{"formula": "HfSi2", "sg": "P6222", "xc": "rVV10", "cell volume per atom [Å3/atom]": 16.5, "experiment": "HfSi2 (Cmcm): volume = 16.23 Å³/atom (diffraction)"}
{"formula": "Sr2PdO4", "sg": "Cmmm, no. 65", "xc": "DFT-HSE06", "density ρ [g/cm^3]": 4.971, "average distance from each atom to its closest neighbor [Å]": 2.168, "unit-cell parameter a [Å]": 7.354, "lattice parameter b [Å]": 9.585, "unit cell dimension c [Å]": 3.276, "⟨dNN⟩ (Sr site, 6-fold coordination) [Å]": 2.481}
{"formula": "FrPtH2", "sg": "Cmcm", "xc": "DFT-r2SCAN", "ΔHf [eV atom⁻¹]": -0.34}
{"formula": "Ga2AlBN4", "sg": "P-42m", "xc": "DFT-PBEsol", "bulk modulus K [GPa]": 226}
{"formula": "Heusler TiCu2In", "sg": "Fm-3m", "xc": "DFT (LDA)", "near-Fermi-level density of states (DOS, window half-width ≈ 0.2 eV) [states/eV per atom]": 0.460, "Fermi-surface average of vF [10⁵ m/s]": 4.589}
{"formula": "WSeTe", "sg": "P-3m1, no. 164", "xc": "optB88-vdW", "wavenumber of the lowest-lying optical phonon at the Brillouin zone centre (negative if imaginary) [cm^-1]": 19.25}
{"formula": "RbKNa2MgZn3P4", "sg": "Cm, no. 8", "xc": "DFT-r2SCAN", "me* [m₀]": 0.17}
{"formula": "Pd6SnPb", "sg": "Fm-3m, no. 225", "xc": "TPSS", "remark": "doubtful: it includes the strain energy of another functional's geometry", "ΔHf [eV atom⁻¹]": -0.41}
{"formula": "SnS (tin monosulfide)", "sg": "Pnma, no. 62", "case": "-1.2% uniaxial strain parallel to [001]", "xc": "DFT-HSE06", "calculated Eg (direct) [eV]": 1.143, "experiment": "unstrained SnS (orthorhombic, Pnma): smallest direct gap = 1.3 eV"}
{"formula": "BaFI", "sg": "P-6m2, no. 187", "xc": "DFT-PBEsol", "cell volume per atom [Å3/atom]": 29.3, "experiment": "BaFI (P4/nmm): volume = 28.74 Å³/atom (diffraction)"}
{"formula": "HfZrCu", "sg": "P4/mmm, no. 123", "case": "cell parameters taken from HfTiCu", "xc": "HSE12+SOC", "calculated E_gap [eV]": 0.00}
{"formula": "LiGaS2", "sg": "I-42d", "xc": "MS2", "remark": "doubtful: it includes the strain energy of another functional's geometry", "ΔHf [eV atom⁻¹]": -1.12}
{"formula": "SrPdAg4", "sg": "P-6m2, no. 187", "xc": "DFT (LDA)", "near-Fermi-level density of states (DOS, window half-width ≈ 0.2 eV) [states/eV per atom]": 0.298}
{"formula": "SrLaGe4", "sg": "I-4m2, no. 119", "xc": "DFT-PBEsol", "calculated E_gap [eV]": 0.00}
{"formula": "Cu3Ga", "sg": "I4/mmm, no. 139", "xc": "MACE-MPA-0 (machine-learned potential)", "cell volume per atom [Å3/atom]": 12.7}
{"formula": "Ge3SiC4", "sg": "Pm, no. 6", "xc": "DFT-PBEsol", "cell volume per atom [Å3/atom]": 12.0}
{"formula": "Sr2Si3Al", "sg": "P-6m2, no. 187", "xc": "MACE-MPA-0 (machine-learned potential)", "Hill-averaged shear modulus GH [GPa]": 29.54, "Hill-averaged Young's modulus [GPa]": 74.88, "elastic stiffness constant C11 [GPa]": 99.04, "elastic stiffness constant C12 [GPa]": 51.53, "elastic stiffness constant C13 [GPa]": 26.11, "elastic stiffness constant C33 [GPa]": 84.42}
{"formula": "LuMo5", "sg": "P4/mmm, no. 123", "case": "-0.5% uniaxial strain parallel to [100]", "xc": "DFT-PBEsol", "wavenumber of the lowest-lying optical phonon at the Brillouin zone centre (negative if imaginary) [cm^-1]": 73.46}
{"formula": "scheelite-type lutetium orthovanadate", "sg": "I4_1/a, no. 88", "case": "(110) plane strained biaxially by -1%", "xc": "DFT-HSE06", "calculated Eg (direct) [eV]": 4.117, "experiment": "unstrained LuVO4 (I41/amd): band gap = 3.79 eV (normal-incidence reflectance maximum)"}
{"formula": "La2O3 (lanthanum oxide)", "sg": "Pbcn, no. 60", "xc": "DFT-PBEsol", "static dielectric constant": 25.6, "experiment": "La2O3 (hexagonal, P-3m1): static permittivity = 30"}
{"formula": "MnCuAl2", "sg": "P4/mmm, no. 123", "xc": "HISS", "wavenumber of the lowest-lying optical phonon at the Brillouin zone centre (negative if imaginary) [cm^-1]": 151.9}
{"formula": "RbZn2BO3Br2", "sg": "R32, no. 155", "xc": "DFT-PBEsol", "bulk modulus K [GPa]": 34}
{"formula": "CdZn3Sn2O8", "sg": "R-3m, no. 166", "xc": "DFT-r2SCAN", "remark": "without LO-TO splitting", "top zone-centre optical mode [cm^-1]": 690}
{"formula": "ZrTiZn10", "sg": "C2/m, no. 12", "xc": "DFT-r2SCAN", "ΔHf [eV atom⁻¹]": -0.16}
{"formula": "In2GaAlSb4", "sg": "P-4m2, no. 115", "xc": "r2SCAN0", "calculated Eg (direct) [eV]": 1.620}
{"formula": "V2B3", "sg": "Cmcm, no. 63", "case": "+2% uniaxial strain parallel to [100]", "xc": "DFT-PBEsol", "cell volume per atom [Å3/atom]": 8.2, "experiment": "unstrained V2B3 (Cmcm): volume = 8.41 Å³/atom (diffraction)"}
{"formula": "Sc2ZrN", "sg": "Immm", "xc": "DFT-PBEsol", "near-Fermi-level density of states (DOS, window half-width ≈ 0.2 eV) [states/eV per atom]": 0.887, "Fermi-surface average of vF [10⁵ m/s]": 2.779, "free-carrier plasma energy averaged over all directions [eV]": 3.569, "mean ρ0 × λ over crystal directions [10⁻¹⁶ Ω m²]": 12.69}
{"formula": "KMoCl6", "sg": "R-3, no. 148", "xc": "v2-sregTM", "near-Fermi-level density of states (DOS, window half-width ≈ 0.2 eV) [states/eV per atom]": 0.654, "spin polarization P close to the Fermi level [%]": 99.99, "largest single-site spin moment (m_max) [Bohr magnetons]": 0.881}
{"formula": "K2In2SiGe3O12", "sg": "P1", "xc": "DFT-HSE06", "calculated E_gap [eV]": 4.60}
{"formula": "Sc6TaO12", "sg": "R-3, no. 148", "xc": "MACE-MPA-0 (machine-learned potential)", "ΔHf [eV atom⁻¹]": -3.48}
{"formula": "Hg2Zn2Se3Te", "sg": "Cm, no. 8", "case": "(001) plane strained biaxially by +2.4%", "xc": "M06-SX", "calculated E_gap [eV]": 0.77}
{"formula": "CaLaMg4As4", "sg": "C2/m, no. 12", "xc": "PET-MAD-S 1.6 (machine-learned potential)", "ΔHf [eV atom⁻¹]": -1.14}